Computed values

Crystal  Space group  Case  Method  Volume [Å³ per atom]  lab value
Ga2AlAsSb2  P3m1  +1.5% biaxial strain in the (0001) plane  DFT (PBEsol)  27  -
cubic perovskite SrCoO3  Pm-3m  -2% biaxial strain in the (111) plane  SevenNet-l3i5 (machine-learned potential)  11  unstrained SrCoO3 (Pm-3m): volume = 11.23 Å³/atom (diffraction)
MgZnTe2  P3m1  (0001)-plane biaxial strain: -2.4%  DFT (PBEsol)  30  -
BePbSTe  R3m  -  rev-vdW-DF2  23  -
Ba2TiVS6  P-3m1  +1.5% biaxial strain in the (0001) plane  PET-OMat-S (machine-learned potential)  23  -
Pb2CdCl6  I4/mmm  -  DFT (PBE)  28  -
LaScO3  P3m1  -  MACE-MPA-0 (machine-learned potential)  14  LaScO3 (Pnma): volume = 13.31 Å³/atom (diffraction)
In3BN4  Pm  -  GFN1-xTB (tight binding)  14  -
YHf2Ta  Pmm2  (001)-plane biaxial strain: -0.8%  PET-OMat-S (machine-learned potential)  23  -
Cd2SnZnO4  Pmm2  -1.5% [001] uniaxial strain  PBE+D3(BJ)  16  -
B2 CoFe  Pm-3m  -  DFT-LDA  11  volume = 11.66 Å³/atom (diffraction)
Ba3ZrTi2O9  Amm2  -  r2SCAN meta-GGA  13  -